Calculated properties

formula	theory	average DOS within approximately ±0.4 eV of the Fermi level [states/eV per atom]	near-E_F spin polarization [%]	maximum spin magnetic moment on a single atom [μB]	expt.
nickel (Ni)	DFT (LDA)	1.500	-69.12	0.619	ordered moment = 0.6 μB (for Ni, reduced to saturation at 0 K)